Computed values

Crystal, Space group, Case, Method, Result, experiment
monoclinic C6H4BCl3N2Se, C2/m, at 6 GPa, PET-OMAD-S+D3(BJ) (machine-learned potential), V/N 10.8 A^3/atom, "C6H4BCl3N2Se (C2/m) at ambient pressure: volume 14.43 Å³/atom (296 K, diffraction)"
La2YScO6, P21/c, +0.8% biaxial strain in the (001) plane, PBEsol, strain energy per atom 1.409 meV per atom; direction-averaged in-plane stress σip (positive for tension) 2.188 GPa, -
orthorhombic Hf4N6NbW, Amm2, -, PBEsol+DMFT, largest long-lived d-shell local moment in the paramagnetic state 0.149 μ_B; max. instantaneous d moment 1.576 μ_B; mass enhancement factor 1.043, -
tetragonal Be2Cd3SSe4, I-4m2, +1.5% biaxial strain in the (001) plane, GW (G₀W₀@PBEsol), calculated energy gap 1.87 eV, -